Calculated properties

| Compound | Symmetry | Case | experiment | Functional | Remark | Result |
|---|---|---|---|---|---|---|
| tetragonal ordered Ge0.5Si0.5O2 | I41md | +1% uniaxial strain along [110] | - | r²SCAN | - | lattice constant a 6.098 Å; lattice constant c 5.536 Å; density 5.316 g/cm³; mean distance to the nearest neighbour 1.783 Å; shortest distance from O to its first shell of neighbours 1.759 Å; longest distance from O to its first shell of neighbours 1.881 Å |
| Ti2Mn3Fe | R-3m | on the lattice of Sc2Mn3Fe | - | SevenNet-0 (machine-learned potential) | - | lowest optical phonon at the zone centre (negative if imaginary) 90.20 cm⁻¹ |
| InGa4Sb5 | I-4m2 | - | - | HSEsol | - | calculated band gap 0.5 eV |
| Tl2ZrBr5I | I4mm | on the lattice of Cs2ZrBr5I | - | PBEsol | - | lowest optical phonon at the zone centre (negative if imaginary) -28.99 cm⁻¹ |
| BaRu2Cd | R-3m | - | - | LDA | - | volume 25 Å³/atom |
| rhombohedral Mg3AlGaSe6 | R3m | - | - | MACE-MPA-0 (machine-learned potential) | - | lowest optical phonon at the zone centre (negative if imaginary) 21.15 cm⁻¹ |
| tetragonal AgRhCo4Al6 | I4/mmm | - | - | PET-OMat-S (machine-learned potential) | - | formation energy -0.6 eV/atom |
| rhombohedral Ta2W3 | R-3m | - | - | r2SCAN+SOC | - | density of states within about 0.2 eV of the Fermi level 0.553 states/eV per atom |
| orthorhombic TiWCoCu | Pmmm | -1% uniaxial strain along [001] | - | MACE-MPA-0 (machine-learned potential) | without LO-TO splitting | highest zone-center phonon 265 cm-1 |
| 2H delafossite CuAlO2 | - | - | volume = 9.99 Å³/atom (diffraction) | PET-OMat-S (machine-learned potential) | - | volume 10 Å³/atom |
| KLiCdO2 | P3m1 | - | - | PBEsol | - | elastic constant C13 44.31 GPa; elastic constant C33 118.7 GPa; elastic constant C44 35.25 GPa; Poisson's ratio (Hill average) 0.280; longitudinal speed of sound in a polycrystal 4.955 km/s; transverse speed of sound in a polycrystal 2.741 km/s |
| hexagonal CaSe | P63/mmc | - | CaSe (NaCl structure, Fm-3m): band gap = 3.85 eV (2 K, indirect, X-Gamma) | HSE03 | - | calculated band gap 3.2 eV |
| tetragonal AgAuGa2Se4 | I-4 | - | - | HSE06 | - | formation energy -0.5 eV/atom |
| tetragonal NaLiTeO4 | I-4 | - | - | PBEsol+D3(BJ) | doubtful: it relaxed to a cell whose proportions differ from the given one's by over 8% | volume 15 Å³/atom |
| orthorhombic Zr4Pd4Li3Ag | Imm2 | - | - | HSE06 | doubtful: the cell and its end members may not have kept one structure | energy of mixing from ZrPdAg and ZrPdLi in the I4mm structure -11.55 meV/atom |
| monoclinic PdSnSe4 | C2/m | - | - | vdW-DF2 | doubtful: the gap is so narrow that the bands may be crossed or inverted | calculated smallest direct gap 0.317 eV |
| hexagonal NbB2 | - | +1.6% biaxial strain in the (10-10) plane | - | PBEsol | without LO-TO splitting | highest zone-center phonon 822 cm-1 |
| rhombohedral ordered Sc0.5Ga0.5N | R3m | - | - | PBEsol0 | - | calculated smallest direct gap 3.932 eV |
| rhombohedral BaIrF6 | R-3m | - | - | LDA | - | lowest optical phonon at the zone centre (negative if imaginary) -92.88 cm⁻¹ |
| rhombohedral CsLi2BiBr6 | R-3 | -0.5% biaxial strain in the (10-10) plane | - | HSE03 | - | calculated band gap 4.0 eV |
| tetragonal ordered Hg0.6Zn0.4Te | I-4m2 | -2.4% uniaxial strain along [001] | - | PBEsol | - | energy relative to the unstrained cell 1.594 meV/atom; uniaxial stress, positive in tension -0.650 GPa |
| Os3As2 | P-3m1 | - | - | HSE06 | - | density of states within about 0.2 eV of the Fermi level 0.463 states/eV per atom; shear modulus (Hill average) 76.65 GPa; Young's modulus (Hill average) 208.8 GPa; elastic constant C11 388.8 GPa; elastic constant C12 255.8 GPa; elastic constant C13 183.6 GPa |
| NbRuO4 | Cmmm | - | - | r²SCAN | doubtful: the cells may be in different spin or electronic states, so their differences needn't come from the stated change | density of states within about 0.2 eV of the Fermi level 0.607 states/eV per atom |
| rhombohedral MgCN2 | R-3m | +0.5% biaxial strain in the (11-20) plane | - | r²SCAN | - | volume 11 Å³/atom |